Computed values

Calculations on a freestanding sheet of InS (indium monosulfide) with r2SCAN yield an electron affinity χ of 4.53 eV.
Calculations on CdSnO3 (cadmium metastannate) [Cm, monoclinic] (biaxially strained by +2% in the (100) plane) with HSE06@PBE yield a calculated lowest direct bandgap of 1.715 eV. As measured, unstrained CdSnO3 (Pnma) has an optical gap of 3.0 eV (at an unstated temperature).